DFT results

| formula | symmetry | system | theory | remark | mean atomic volume [Å³/atom] | measured |
|---|---|---|---|---|---|---|
| PdNi2Al | P4/mmm | - | HSE12 | doubtful: the cell isn't fully relaxed | 13 | - |
| Ga3AlPAs3 | R3m | +2.4% biaxial strain in the (11-20) plane | DFT-PBEsol | - | 23 | - |
| Pb4SnTe5 | No. 166 | - | MACE-MPA-0 (machine-learned potential) | - | 35 | - |
| Hf2ZrWN4 | No. 156 | - | r2SCAN+SOC | - | 11 | - |
| Ti4Ta4SiGe3 | No. 38 | +1.2% (100) biaxial strain | HSE03 | - | 17 | - |
| MgCdZn2S4 | No. 111 | -1% (001) biaxial strain | PET-OMAD-S (machine-learned potential) | - | 21 | - |
| ordered Si0.5Sn0.5 | No. 69 | - | TM | - | 28 | - |
| hcp Cu | - | - | GFN1-xTB (tight binding) | - | 14 | Cu (Fm-3m): volume 11.81 Å³/atom (diffraction) |
| InB3As4 | No. 160 | external pressure of 10 GPa | HSE12 | - | 15 | - |
| ZrTa3C4 | No. 221 | - | DFT-PBEsol | - | 11 | - |
| Mg2In | No. 139 | - | OFR2 | - | 22 | - |
| AgSnGaF6 | No. 143 | -3% (0001) biaxial strain | DFT-PBEsol | - | 13 | - |
| Ga2Te5 | I4/m | - | DFT-PBEsol | - | 30 | - |
| LuSbS4 | No. 15 | - | DFT-PBEsol | doubtful: it relaxed to a cell whose proportions differ from the given one's by over 8% | 22 | - |
| TiSi3C4 | No. 115 | external pressure of 16 GPa | PET-OMat-S (machine-learned potential) | - | 10 | - |
| TiNbMoCu | No. 216 | +1% (001) biaxial strain | PET-MAD-S 1.6 (machine-learned potential) | - | 15 | - |
| TaNbCN | P63mc | - | hybrid DFT (HSE06) | - | 11 | - |
| Hf3Ta2NbC6 | P-3m1 | - | DFT (r2SCAN) | - | 12 | - |
| LiBiF6 | P312 | - | hybrid DFT (HSE06) | - | 14 | LiBiF6 (R-3): volume 13.55 Å³/atom (diffraction) |
| Ti2Pt | No. 139 | - | DFT-PBEsol | - | 16 | - |
| YInAl2N4 | No. 82 | - | DFT (LDA) | - | 13 | - |
| ScGeSb | No. 129 | - | DFT-PBEsol | - | 21 | - |
| L10 NiFe | P4/mmm | +0.5% biaxial strain in the (110) plane | DFT (r2SCAN) | - | 11 | unstrained NiFe (P4/mmm): volume 11.49 Å³/atom (diffraction) |
| TaNbSi3C5 | No. 156 | - | DFT (r2SCAN) | - | 12 | - |